Compound	Symmetry	Case	Theory	Remark	Result	experiment
Mg2Cd2CoCu3	P4mm	1 + 1 superlattice	PBEsol+SOC	-	computed band-gap energy 0.00 eV	-
Nb2SiB	P63/mmc	-	BEEF-vdW	-	ΔE<sub>f</sub> -0.55 eV/atom	-
wurtzite-derived Mg<sub>2</sub>PN<sub>3</sub>	-	-	r2SCAN	-	cell volume per atom 10.7 Å³ per atom	volume = 10.87 Å³/atom (diffraction)
tetragonal Pd<sub>2</sub>AuZn	P4/mmm	-	HSE06	-	single-crystal elastic constant C33 163.9 GPa; single-crystal elastic constant C44 86.57 GPa; polycrystalline Poisson's ratio ν (Hill average) 0.384; polycrystalline longitudinal sound velocity 3.942 km/s; transverse acoustic velocity v<sub>T</sub> in polycrystalline form 1.710 km/s; θ<sub>D</sub>^el 231.1 K	-
ZnCd₅SeSTe₄	P3m1, no. 156	2/2 superlattice	PBEsol	-	ΔE<sub>f</sub> -0.43 eV/atom	-
orthorhombic Sc<sub>4</sub>Zn<sub>2</sub>SeS	Amm2	periodic 1/1 multilayer	PET-MAD-S 1.6 (machine-learned potential)	-	ΔE<sub>f</sub> -1.17 eV/atom	-
tetragonal Fe<sub>3</sub>Pd<sub>4</sub>Ni	I4/mmm	-	r2SCAN	-	cell volume per atom 13.5 Å³ per atom	-
monoclinic Ag<sub>2</sub>Sb<sub>2</sub>TeSe	P2<sub>1</sub>/c	periodic 2/2 multilayer	MS-PBEl	doubtful: it includes the strain energy of another functional's geometry	ΔE<sub>f</sub> -0.05 eV/atom	-
orthorhombic AgIn	Pnma	-	PBEsol	-	density of states N(E) averaged over approximately E<sub>F</sub> ± 0.4 eV 0.312 states/eV per atom	-
Rh3Ni	Pm-3m	-	PBEsol	-	ρ 11.84 g/cc; mean nearest-neighbour distance 2.631 Å; unit-cell edge length a 3.721 Å; average distance from Ni to its 12 nearest neighbors 2.631 Å	-
orthorhombic Ta<sub>2</sub>Mo<sub>2</sub>CoIrRh<sub>2</sub>	Pmmm	periodic 2/2 multilayer	PBEsol	-	density of states N(E) averaged over approximately E<sub>F</sub> ± 0.4 eV 0.848 states/eV per atom	-
tetragonal PtCu<sub>3</sub>	I4/mmm	-	PET-OMat-S (machine-learned potential)	-	ΔE<sub>f</sub> -0.14 eV/atom	PtCu3 (Pm-3m): formation enthalpy = -43.2 kJ/mol
CsRbC2N2	Pm	1 + 1 superlattice	HSE06	-	ρ 3.062 g/cc; mean nearest-neighbour distance 1.833 Å; unit-cell edge length a 4.193 Å; unit-cell edge length b 5.746 Å; lattice parameter c 6.109 Å; angle β between the conventional lattice vectors a and c 94.91 degrees	-
orthorhombic MgCdZnHgSe<sub>4</sub>	Pmm2	periodic 1/1 multilayer	vdW-DF-C09	-	hole eff. mass (directional harmonic avg.) 0.214 mₑ	-
rhombohedral CdZn<sub>5</sub>Se<sub>6</sub>	R3	-	GLLB-SC	-	hole eff. mass (directional harmonic avg.) 0.327 mₑ	-
orthorhombic Sr<sub>4</sub>CdInSi<sub>2</sub>	Pmm2	periodic 1/1 multilayer	r2SCAN	-	computed band-gap energy 0.00 eV	-
cubic Ti<sub>3</sub>Ge	Pm-3n	-	r2SCAN	-	ΔE<sub>f</sub> -0.44 eV/atom	-
Co2InS2	I4/mmm	-	vdW-DF2	-	magnetic moment per atom 0.31 μB per atom	-
monoclinic TaTiSi<sub>4</sub>	P2/c	periodic 2/2 multilayer	HSE06	-	computed band-gap energy 0.00 eV	-
hexagonal Ag<sub>2</sub>CuNiIn<sub>4</sub>	P-6m2	periodic 2/2 multilayer	optB86b-vdW	-	density of states N(E) averaged over approximately E<sub>F</sub> ± 0.4 eV 0.426 states/eV per atom	-
tetragonal CoRuNiAl	P4/mmm	periodic 2/2 multilayer	SevenNet-0 (machine-learned potential)	-	cell volume per atom 12.2 Å³ per atom	-
hexagonal MgAu<sub>2</sub>Al	P6<sub>3</sub>/mmc	-	r2SCAN	-	cell volume per atom 17.8 Å³ per atom	-
sphalerite-type cadmium selenide	-	-	HSE06	-	computed band-gap energy 1.51 eV	band gap = 1.7 eV (zincblende, 300 K)
tetragonal CrRu<sub>2</sub>Zn<sub>2</sub>	I4/mmm	-	PBEsol	-	cell volume per atom 13.0 Å³ per atom	-